First-principles data

compound & symmetry & system & functional & remark & result & observed \\
\hline
Ba₃NiTa₂O₉ & P3̄m1 & - & r2SCAN & - & average volume per atom 14 A^3/atom & volume = 13.53 Å³/atom (diffraction) \\
BaMgF4 & Cmc21 & - & r2SCAN & - & electronic contribution to the dielectric constant 2.25 & - \\
B35 CoSn & - & - & Meep, on r²SCAN & - & 248 nm extinction ratio as a wire-grid polarizer 32.1 dB; TM transmittance of the wire-grid polarizer at 248 nm 47 % & - \\
Ni₃Au₄ & I4/mmm & - & r2SCAN & - & average volume per atom 15 A^3/atom & - \\
YIr₂O₆ & P3̄1m & - & Boltzmann equation in r²SCAN & - & mode-averaged phonon linewidth normalized by frequency at room temperature with the r2SCAN meta-GGA 1.0 % & - \\
Li₃MoO₄ & Pmmn & - & r2SCAN & - & maximum magnetic moment on an individual atom 0.44 μ_B; volume magnetization μ_0M 0.00 T; Fermi-level spin polarization magnitude 0.00 %; energy of the lowest non-ferromagnetic order relative to the ferromagnetic state -23 meV per magnetic atom & - \\
Fe₃Al₂Ge & P6₃/mmc & - & r2SCAN & - & bulk modulus B 143 GPa & - \\
CsCuCdS₂ & I4̄m2 & (105) slab & r2SCAN & perhaps lowered by a distortion & surface formation energy 0.2 J/m^2 & - \\
CsSmSiS₄ & P2₁2₁2₁ & - & r²SCAN+rVV10 & - & bulk modulus B 27 GPa & - \\
BaZn₂O₃ & Immm & - & Boltzmann equation in the hybrid HSE06 & - & relative coherence contribution to the lattice thermal conductivity at room temperature (BTE, HSE06) 11.00 %; max/min LTC anisotropy at room temperature (DFT-HSE06 + BTE) 1.10; phonon thermal conductivity κ_ph at room temperature in the direction of poorest heat conduction, calculated with HSE06 3.70 W/m·K; mean ratio of phonon linewidth to phonon frequency at room temperature from the Boltzmann equation with HSE06 force constants 5.10 %; HSE06-BTE ⟨κ_l⟩ at room temperature 3.85 W/m·K & - \\
MgHfN₂ & I4₁/amd & - & Boltzmann equation in the hybrid HSE06 & - & relative coherence contribution to the lattice thermal conductivity at room temperature (BTE, HSE06) 1.94 %; max/min LTC anisotropy at room temperature (DFT-HSE06 + BTE) 1.15; κ_L along the lowest-κ direction at room temperature (HSE06, BTE) 14.01 W/m·K; mean ratio of phonon linewidth to phonon frequency at room temperature from the Boltzmann equation with HSE06 force constants 1.58 %; κ_l,avg (HSE06, T = 300 K) 15.4 W/m·K & - \\
Zn2Fe3CrO8 & R-3m & - & r²SCAN+U & - & lowest zone-centre optical mode frequency 124 cm-1 & - \\
Mg3V2O8 & Cmce & - & r²SCAN+U+rVV10 & - & net magnetic moment μ 0.0 μB per atom & - \\
YCuW2O8 & P2/c & - & HSE06 & - & calculated energy band gap 2.1 eV & - \\
K2SnTe3 & Cmce & - & r²SCAN+rVV10 & - & calculated density 4.49 g/cc; formation energy with respect to competing phases -18 meV atom⁻¹; E_coh 2.98 eV per atom & - \\
Ti₅Ru₃ & P4/mmm & - & r2SCAN & - & G-modulus 96 GPa; modulus of elasticity 247 GPa & - \\
TiGa₂ & I4₁/amd & - & anisotropic Eliashberg theory in r²SCAN & - & superconducting transition temperature from anisotropic Eliashberg theory in r2SCAN, including any correction for spin-orbit coupling 0.0 K & - \\
GaGe2Sb & I-42d & - & r²SCAN+rVV10 & - & smallest zone-centre mode Grüneisen parameter γ_i (ω > 50 cm⁻¹) -1.84; Grüneisen parameter γ of the highest Γ-point mode 1.47; pressure derivative of the highest Raman-active phonon frequency 6.90 cm⁻¹ per GPa; dω/dP of the highest-frequency Γ-point mode 6.90 cm⁻¹ per GPa; highest zone-centre vibrational wavenumber excluding the longitudinal-optical (LO) shift 280 cm-1; bulk modulus K under hydrostatic loading 60 GPa & - \\
LuMoO₄ & C2/c & - & r2SCAN & - & average volume per atom 12 A^3/atom & - \\
Sc₂TeSe₂ & Immm & - & Boltzmann equation in r²SCAN+rVV10 & - & fraction of the phonon thermal conductivity carried by interband tunneling at room temperature (r2SCAN BTE) 2.24 %; anisotropy factor κ_lat(max)/κ_lat(min) at room temperature from the BTE with the r2SCAN meta-GGA 1.73; κ_lat along the lowest-conductivity axis (T = 300 K, BTE, r²SCAN) 4.40 W/m·K; r2SCAN BTE mode-averaged phonon linewidth normalized by frequency at room temperature 1.84 %; average lattice thermal conductivity at room temperature from the Boltzmann transport equation with r2SCAN 6.47 W/m·K & - \\
YIr₂Si₂ & I4/mmm & - & time-dependent r²SCAN & - & position of the main maximum of −Im(1/ε) in TD-DFT 20.9 eV & - \\
Sc₂Mn₃Al & C2 & (201̄) slab & r2SCAN & - & work function 3.0 eV & - \\
Zn₂SnSiAs₄ & I4̄ & - & r2SCAN & - & average volume per atom 23 A^3/atom & - \\
Mo4GaAlC2 & P-6m2 & - & r2SCAN & - & calculated density 7.92 g/cc; formation energy with respect to competing phases 58 meV atom⁻¹; E_coh 5.67 eV per atom; total DOS at the Fermi energy 0.54 per eV per atom & - \\